Chevrel Mo3Se4: calculated and measured properties

Volume: calculated: DFT-PBEsol 20.67 Å³/atom; MACE-MPA-0 (machine-learned potential) 22.4 Å³/atom; GFN1-xTB (tight binding) 22.89 Å³/atom; r²SCAN+rVV10 21.38 Å³/atom; DFT-r2SCAN 22.19 Å³/atom | measured: 21.06 Å³/atom (diffraction)
Lattice constant c: calculated: DFT-r2SCAN 11.35 Å | measured: 11.176 Å (rhombohedral Chevrel phase); 11.21 Å
Density: calculated: DFT-PBEsol 6.93 g/cm³; DFT-r2SCAN 6.46 g/cm³; r²SCAN+rVV10 6.7 g/cm³ | measured: 6.81 g/cm³ (rhombohedral Chevrel phase)